Computed values

BaSi (space group Cmcm, orthorhombic) / PET-OMat-S (machine-learned potential) / volume: 32.0 Å³ per atom [measured: volume 30.97 Å³/atom (diffraction)]
NaCl-type CaS, -1.5% (001) biaxial strain / PET-OMAD-S+D3(BJ) (machine-learned potential) / volume: 20.9 Å³ per atom [measured: unstrained CaS (Fm-3m): volume 23.03 Å³/atom (diffraction)]
half-Heusler TiNiSn / PBE / volume: 17.6 Å³ per atom [measured: volume 17.47 Å³/atom (diffraction)]
Zr2TaB6 (space group R-3m) / PBEsol / volume: 9.7 Å³ per atom
TaNbMo₂ (space group Fm3̄m, cubic) / r2SCAN / volume: 16.7 Å³ per atom
Ti₂IrAl (space group P4/mmm, tetragonal) / MACE-MPA-0 (machine-learned potential) (remark: doubtful: it relaxed to a cell whose proportions differ from the given one's by over 8%) / volume: 15.4 Å³ per atom
orthorhombic SiS₂ (space group Ibam, orthorhombic), [100] axis strained uniaxially by +1.2% / r²SCAN+rVV10 / volume: 24.3 Å³ per atom [measured: unstrained SiS2 (Ibam): volume 24.96 Å³/atom (diffraction)]
Ruddlesden-Popper Ba2SnO4 (space group I4/mmm) / AM05 / volume: 16.3 Å³ per atom [measured: volume 16.17 Å³/atom (diffraction)]
MgGeN₂ (space group R3̄m, rhombohedral) / SevenNet-0 (machine-learned potential) / volume: 9.9 Å³ per atom
GaAl2P2As (space group I-4m2) / GFN1-xTB (tight binding) / volume: 21.8 Å³ per atom
PtCu (space group I4₁/amd, tetragonal) / PBEsol / volume: 13.4 Å³ per atom
fcc Al, [110] axis strained uniaxially by -1% / PET-MAD-S 1.6 (machine-learned potential) / volume: 15.9 Å³ per atom [measured: unstrained Al (Fm-3m): volume 16.60 Å³/atom (diffraction)]
zinc-blende CdSe, -0.8% (001) biaxial strain / vdW-DF-cx / volume: 28.5 Å³ per atom [measured: unstrained CdSe (P63mc): volume 28.05 Å³/atom (diffraction)]
TiNiSi (space group F4̄3m, cubic), under an applied pressure of 5 GPa / PET-OMat-S (machine-learned potential) / volume: 14.0 Å³ per atom [measured: TiNiSi (Pnma) at ambient pressure: volume 13.19 Å³/atom (diffraction)]
CsAu₃S₂ (space group P3̄m1, trigonal) / PET-OMat-S (machine-learned potential) / volume: 33.1 Å³ per atom [measured: volume 28.11 Å³/atom (diffraction)]
CsCl-type CaPd / PBE / volume: 22.2 Å³ per atom
AgRu₃ (space group I4/mmm, tetragonal) / r2SCAN / volume: 14.3 Å³ per atom
MgZnO₂ (space group R3̄m, rhombohedral) / PET-OMAD-S (machine-learned potential) / volume: 9.5 Å³ per atom
CrB-type NiB, -0.8% (100) biaxial strain / PET-OMAD-S (machine-learned potential) / volume: 7.8 Å³ per atom [measured: unstrained NiB (Cmcm): volume 8.02 Å³/atom (diffraction)]
Na₂BrCl (space group P4/mmm, tetragonal) / rSCAN / volume: 24.1 Å³ per atom
HfSiC₂ (space group R3m, rhombohedral) / PBE / volume: 13.2 Å³ per atom
ScGe (space group Cmcm, orthorhombic) / PBE / volume: 19.5 Å³ per atom
AlB₂N₂P (space group I4̄m2, tetragonal), -2.4% (001) biaxial strain / PBE / volume: 9.2 Å³ per atom
YB₆ (space group Pm3̄m, cubic), under an applied pressure of 5 GPa / PET-OMAD-S (machine-learned potential) / volume: 9.4 Å³ per atom